compound & space group & case & theory & remark & result & experiment \\
\hline
AlF6Rb3 & I4/m, No. 87 & neutral Rb vacancy (8-fold site), 30-atom simulation cell & DFT-PBEsol & - & average displacement of first-nearest-neighbor atoms away from the defect site 0.224 Å; largest atomic shift in the host crystal 0.760 Å & - \\
EuF3 & Pnma, No. 62 & - & DFT-PBEsol & - & volume per atom 12.5 Å^3/atom & volume 12.74 Å³/atom (diffraction) \\
LiN12Na2Nb3Sc6 & Fmm2, No. 42 & - & sX-LDA & - & calculated energy gap 1.62 eV & - \\
IrO2 & P42/mnm, No. 136 & Ir-site Sr, 1 in every 8 substituted & PET-OMat-S (machine-learned potential) & - & ΔE_sub -2.16 eV & - \\
thortveitite-type As2Ca2O7 (110) surface & - & 5.5 Å thick & DFT (r2SCAN) & doubtful: the cells may differ in a second way, such as a distortion that only some of them made, so their differences needn't come from the stated change & E_vac − E_CBM 2.65 eV & - \\
CaGa4 & P-1, No. 2 & neutral Ga vacancy (site 1 of 2), 25-atom simulation cell & MS-PBEl & - & density of states within about 0.4 eV of the Fermi energy 0.271 states/eV per atom & - \\
HfMgSc2 (110) surface & P4/mmm, No. 123 & 9.0 Å thick & r2SCAN+SOC & - & electron work function 3.36 eV & - \\
CuORb & I4/mmm, No. 139 & Rb-site Ra, 1 in every 12 substituted & DFT (r2SCAN) & doubtful & total magnetization of the cell 0.333 μB; highest spin magnetic moment among all atomic sites 0.007 μB & - \\